We ran r2SCAN+D3(BJ)-ATM on Cs1 Ir1 Te2 (R$\bar{3}$m) (ε_[0001] = +1.5%, uniaxial) and found that its calculated smallest direct gap is 1.266 eV.
We ran HSE on ordered K$_{0.5}$Li$_{0.5}$NbO$_3$ (R3m) and found that its calculated smallest direct gap is 3.994 eV.
When Li6 S2 Se1 (I4/mmm) is calculated with PBEsol+U, the calculated smallest direct gap is 3.296 eV.
When Cl6 Lu1 Sb1 (C2) is calculated with rVV10, the calculated smallest direct gap is 3.425 eV.
We ran HSE on ordered CdS$_{0.25}$Se$_{0.75}$ (Pmn2$_1$) and found that its calculated smallest direct gap is 1.679 eV.
We ran vdW-DF-cx on Sr1 Te1 (P6$_3$/mmc) and found that its calculated smallest direct gap is 2.167 eV. Experiment gives Sr1 Te1 (Fm-3m) a smallest direct gap of 3.6 eV (optical spectroscopy).
When Fe2 I1 Li1 O6 (R3) is calculated with r2SCAN+rVV10, the calculated smallest direct gap is 1.614 eV.
We ran HSE12 on Ga1 N6 Sc5 (P2/m) and found that its calculated smallest direct gap is 1.698 eV.